Calculated properties

Mo4W3 [R-3m, rhombohedral] by DFT (PBEsol) -> computed energy band gap 0.00 eV
PbSc2S4 [Pnma, orthorhombic] by DFT (PBE) -> computed energy band gap 1.59 eV
SnI2 [R-3m, rhombohedral], in the unit cell of PbI2 by PBE0 -> computed energy band gap 3.00 eV; vs observed: unstrained SnI2 (C2/m): band gap 2.4 eV
rock-salt AgBr by GW (G₀W₀@PBE) -> computed energy band gap 1.71 eV; vs observed: band gap 2.5 eV (powder, UV-vis diffuse reflectance)
cubic perovskite TiBaO3 by GW (G₀W₀@PBE) (remark: doubtful: the step to a band edge, which was taken from another method's bands, may not hold here) -> computed energy band gap 3.04 eV; vs observed: band gap 3.41 eV (thermal gap from high-temperature equilibrium conductivity (above 600 C), conductivity minimum vs PO2)
Na3LiS4 [P-3m1], +1.2% biaxial strain in the (0001) plane by GW (G₀W₀@PBE) -> computed energy band gap 2.95 eV
LaSb2 [Cmcm, orthorhombic], -1% biaxial strain parallel to (001) by DFT (PBEsol) -> computed energy band gap 0.00 eV; vs observed: unstrained LaSb2 (Cmce): band gap 0 eV (a metal, no gap)
orthorhombic GeS [Pnma] by HSE06@PBE -> computed energy band gap 1.66 eV; vs observed: band gap 1.8 eV (300 K)
Zn2NaGe2 [I4/mmm, tetragonal], -1% uniaxial strain parallel to [001] by DFT (PBEsol) -> computed energy band gap 0.00 eV
FeMgTe2 [P-4m2, tetragonal] by DFT (PBE) (remark: not the ground state) -> computed energy band gap 0.00 eV
ordered Cd0.5Zn0.5S [Cm, monoclinic], +1% uniaxial strain parallel to [001] by HSE06@PBE -> computed energy band gap 2.50 eV
Pt2TiZrSi4 [Pm, monoclinic], +0.75% biaxial strain parallel to (010) by DFT (PBE) -> computed energy band gap 0.00 eV